C9H11NS3 (space group P1) by HSEsol => conduction-band effective mass 3.04 m_0
Mg4ZnSe2Te3 (space group #8) by PBEsol => conduction-band effective mass 0.17 m_0
C5H4Br2OS2 (space group #15) by r²SCAN+D3(BJ) (remark: without LO-TO splitting) => highest-frequency Γ mode without LO–TO splitting 3196 cm^-1
BeCu2GeS4 (space group #82) by MS2 => harmonic average of the effective mass of holes over crystal directions 0.627 m_0
PtBr2 (space group #205), with the lattice vectors of PdBr2 by LDA => ν_H 0.440, polycrystalline longitudinal sound velocity 3.674 km s⁻¹, transverse acoustic velocity v_T in polycrystalline form 1.203 km s⁻¹, θ_D from the mean sound velocity 147.5 K
HfZrTi2O8 (space group #8) by PBEsol => harmonic average of the effective mass of holes over crystal directions 1.724 m_0
C2H6N10S2 (space group #2) by DD-PBE0 => theoretical minimum direct energy gap 4.404 eV
Rh5Fe (space group #123) by PBEsol => ρ_calc 12.00 g/cm³, mean NN distance 2.619 angstrom, lattice parameter a 2.666 angstrom, cell parameter along the c axis 11.11 angstrom, avg. NN distance at the Fe site (12 neighbors) 2.603 angstrom
MnSnGe (space group #107), AFM ↑↓↑↓ by PBEsol => mean NN distance 2.619 angstrom
CuAsN2 (space group #122) by PET-OMAD-S (machine-learned potential) => modulus of rigidity (Hill average) 63.45 GPa, Hill Young's modulus E_H 168.3 GPa, elastic stiffness constant C11 215.6 GPa, elastic stiffness constant C12 149.7 GPa, elastic stiffness constant C13 127.7 GPa, elastic stiffness constant C33 213.1 GPa
WAu5 (space group P-62m) by PBEsol => atomic volume 16.9 Å3/atom
Bi2WO6 (space group #41), +2% isotropic strain within the (100) plane by HSE06 => lattice parameter a 5.447 angstrom, unit-cell edge length b 17.02 angstrom, cell parameter along the c axis 5.655 angstrom, ρ_calc 8.839 g/cm³, mean NN distance 1.955 angstrom, shortest bond length from O to its first coordination sphere 1.776 angstrom [experiment: Bi2WO6 (Aea2): a = 5.461 Å (nanostructure, powder XRD, on the paper's own axes); unstrained Bi2WO6 (Pca21): density 9.5 g/cm³]